Calculated properties

TiWGa6 (010) (No. 12), 5.7 Å thick
functional: PBE
computed band gap: 0.00 eV

ThPd (No. 62)
functional: PBEsol
computed band gap: 0.00 eV

SnZnSe2 (R3m), sheet, 2 layers
functional: HSE03
computed band gap: 0.86 eV

SnSi2Ge3 (100) (No. 119), H-capped slab of thickness 8.1 Å
functional: PBE
computed band gap: 0.85 eV

MgGeN2 (P3m1), (11-20) surface, 4.8 Å film
functional: PBEsol
computed band gap: 0.87 eV
expt.: MgGeN2 (Pna21): band gap 4.28 eV (film, optical transmittance)

BN (110) (No. 216), 5.1 Å thick
functional: r2SCAN
computed band gap: 3.17 eV
expt.: bulk BN (zincblende, F-43m): band gap 6.4 eV (300 K)

Mg3ZnCd4S8 (No. 6)
functional: HSE06
computed band gap: 3.05 eV

ordered MgS0.5Se0.5 (No. 166)
functional: WC
computed band gap: 1.97 eV

SnZnSi2O6 (No. 15)
functional: r2SCAN
computed band gap: 3.60 eV

Zn2PBr (R3m), sheet, 4 layers
functional: PBE+rVV10L
computed band gap: 0.00 eV

ordered Sc0.5Al0.5N (010) (No. 12), 7.6 Å thick
functional: PBEsol
computed band gap: 0.67 eV

ordered Ga0.6Al0.4P (No. 8)
functional: TPSS
computed band gap: 1.51 eV

cattierite (CoS2)
functional: PBEsol
computed band gap: 0.00 eV
expt.: band gap 0 eV (a metal, no gap)

HfZr2CN2 (10-10) (No. 164), 11.2 Å thick
functional: LDA
computed band gap: 0.00 eV

ordered Ge0.25Si0.75 (100) (No. 31), H-capped slab of thickness 3.9 Å
functional: PBEsol
computed band gap: 2.02 eV

ordered In0.5Ga0.5S (No. 31)
functional: PBEsol
computed band gap: 1.29 eV

CdHgSeTe (R3m), (11-20) surface, 8.9 Å film
functional: HSE06
computed band gap: 1.55 eV

HfSiC2 (P63mc), (10-10) surface, 14.6 Å film
functional: PBE
computed band gap: 0.00 eV

GeSb2Te4 (No. 160), two-dimensional (2D) nanosheet, layer count 2
functional: optB88-vdW
computed band gap: 0.00 eV

Rb2KScH6 (No. 225)
functional: PBE
computed band gap: 2.96 eV

scheelite LaNbO4
functional: PBE
computed band gap: 4.17 eV
expt.: LaNbO4 (monoclinic fergusonite, C2/c): band gap 4.35 eV (powder, UV-vis diffuse reflectance)

TaSi2, (0001) film, about 11 Å thick, with Ti for the outermost Ta
functional: PBE
computed band gap: 0.00 eV

ordered AlP0.75As0.25 (No. 160)
functional: PBE
computed band gap: 1.34 eV

Ti3Cr3S (No. 8)
functional: PBE
computed band gap: 0.00 eV